{"compound": "barium platinum germanide (Ba2PtGe3)", "space_group": "No. 44", "method": "r2SCAN", "average volume per atom [Å³ per atom]": 26.7}
{"compound": "AlGaTeO6", "space_group": "No. 149", "method": "r2SCAN", "calculated density [g/cm³]": 5.93, "decomposition energy ΔEd (compound minus competing phases) [meV atom⁻¹]": 95, "cohesive energy per atom [eV/atom]": 4.79}
{"compound": "zirconium tantalum nitride (ZrTaN2)", "space_group": "No. 194", "method": "PBEsol, fully quasi-harmonic", "mean linear thermal expansion coefficient at 300 K (full QHA, PBEsol) [ppm/°C]": 6.1}
{"compound": "aphthitalite (K3NaS2O8)", "experiment": "volume 14.59 Å³/atom (diffraction)", "method": "r2SCAN+rVV10", "average volume per atom [Å³ per atom]": 14.1}
{"compound": "intermetallic WGaAl4", "space_group": "No. 182", "method": "r2SCAN, from the optical spectrum", "conduction-electron plasma energy [eV]": 3.96}
{"compound": "LaCaN2H", "space_group": "No. 31", "method": "r2SCAN+rVV10", "calculated density [g/cm³]": 4.88, "cohesive energy per atom [eV/atom]": 4.86}
{"compound": "Ce2MnN3", "space_group": "Immm", "method": "r2SCAN", "net magnetization [μB/atom]": 0.00}
{"compound": "potassium barium copper arsenide (KBaCu4As4)", "space_group": "No. 65", "method": "r2SCAN+rVV10", "net magnetization [μB/atom]": 0.00}
{"compound": "potassium palladium phosphide (K2PdP2)", "space_group": "No. 63", "method": "r2SCAN", "formation energy per atom [eV/atom]": -0.64}
{"compound": "Mg2Ga5", "space_group": "I4/mmm", "experiment": "formation enthalpy -69.3 kJ/mol, or -0.1026 eV/atom (referred to solid Mg and solid Ga)", "method": "r2SCAN", "formation energy per atom [eV/atom]": -0.14}
{"compound": "GaAlCl4", "space_group": "P4/n", "method": "HSE06", "calculated bandgap [eV]": 5.06}
{"compound": "MgCN2", "space_group": "No. 166", "method": "HSE06, of the electrons alone, at long wavelengths", "birefringence δ": 0.505, "optical index n": 1.785}
{"compound": "silver copper tantalum telluride (Ag2CuTaTe4)", "space_group": "No. 111", "method": "self-consistent phonons (a learned potential corrected by PBEsol, on DFT's structure as the potential relaxed it when warm)", "volume per atom at 300 K (SCPH, PBEsol-corrected ML potential) [Å³ per atom]": 29.43, "anharmonicity measure σ^A at 300 K (SCPH, structure relaxed with a PBEsol-corrected MLIP)": 0.25}
{"compound": "Cd2CSe2Br4", "space_group": "No. 10", "method": "r2SCAN+rVV10 with independent particles and HSE06's gap, at long wavelengths", "long-wavelength birefringence in the independent-particle approximation": 0.542, "index of refraction n(λ → ∞) at the independent-particle level": 2.07}
{"compound": "potassium lutetium oxide (KLuO2)", "space_group": "No. 166", "method": "r2SCAN", "calculated density [g/cm³]": 6.72, "decomposition energy ΔEd (compound minus competing phases) [meV atom⁻¹]": -166, "cohesive energy per atom [eV/atom]": 5.73}
{"compound": "bismuth cadmium palladium oxide (Bi2CdPdO6)", "space_group": "No. 146", "method": "a switching path", "intrinsic coercive field [MV/cm]": 46.4}
{"compound": "manganese fluoride (MnF4)", "space_group": "No. 122", "method": "r2SCAN+U", "calculated density [g/cm³]": 2.01, "decomposition energy ΔEd (compound minus competing phases) [meV atom⁻¹]": 24}
{"compound": "sodium bismuth fluoride (NaBiF6)", "space_group": "No. 148", "method": "r2SCAN", "pressure derivative of the average refractive index (dn/dP) [10⁻³ per GPa]": 41.12, "stress-optical constant C_max [per TPa]": 12.13, "maximum acousto-optic figure of merit M2 for longitudinal waves [10⁻¹⁵ s³/kg]": 30}
{"compound": "potassium thallium fluoride (K3TlF4)", "space_group": "No. 160", "method": "r2SCAN", "average volume per atom [Å³ per atom]": 19.7}
{"compound": "indium tantalum selenide (InTa3Se6)", "space_group": "No. 189", "method": "r2SCAN", "net magnetization [μB/atom]": 0.00}
{"compound": "cesium bismuth oxide (Cs3BiO3)", "space_group": "No. 198", "method": "r2SCAN", "high-frequency dielectric constant ε∞ (r2SCAN)": 3.38}
{"compound": "LiH", "space_group": "Fm-3m", "method": "r2SCAN", "calculated minimum vertical gap between the valence and conduction bands [eV]": 3.63}
{"compound": "TaAl2Si", "space_group": "I4/mmm", "method": "r2SCAN", "calculated density [g/cm³]": 7.25, "decomposition energy ΔEd (compound minus competing phases) [meV atom⁻¹]": 131, "cohesive energy per atom [eV/atom]": 5.18, "density of states at the Fermi level [per eV per atom]": 0.34}
{"compound": "KZn2BO3Br2", "space_group": "No. 155", "experiment": "optical gap 6.01 eV (UV absorption edge)", "method": "HSE06", "calculated minimum vertical gap between the valence and conduction bands [eV]": 5.41}
{"compound": "monoclinic Cu2SiS3", "method": "HSE06", "formation energy per atom [eV/atom]": -0.58}
{"compound": "KSnSb", "space_group": "P63mc", "method": "r2SCAN+rVV10", "calculated density [g/cm³]": 4.31, "decomposition energy ΔEd (compound minus competing phases) [meV atom⁻¹]": -46, "cohesive energy per atom [eV/atom]": 2.82}
{"compound": "intermetallic BaAuGa", "space_group": "No. 187", "method": "r2SCAN", "net magnetization [μB/atom]": 0.00}
{"compound": "bismuth mercury iodide (BiHgI5)", "space_group": "No. 85", "method": "r2SCAN+rVV10", "effective mass of electrons [m_0]": 0.28}
{"compound": "intermetallic PtPb2", "space_group": "No. 205", "method": "linear response in PBEsol", "electron-phonon mass enhancement parameter λ": 0.99}
{"compound": "post-perovskite IrCaO3", "method": "r2SCAN+rVV10", "formation energy per atom [eV/atom]": -1.95}
{"compound": "thallium hafnium selenide (Tl4HfSe4)", "space_group": "No. 215", "method": "r2SCAN+rVV10", "calculated density [g/cm³]": 7.61, "decomposition energy ΔEd (compound minus competing phases) [meV atom⁻¹]": 140, "cohesive energy per atom [eV/atom]": 3.69}
{"compound": "lithium nitride (LiN2)", "space_group": "No. 194", "method": "r2SCAN", "formation energy per atom [eV/atom]": -0.28}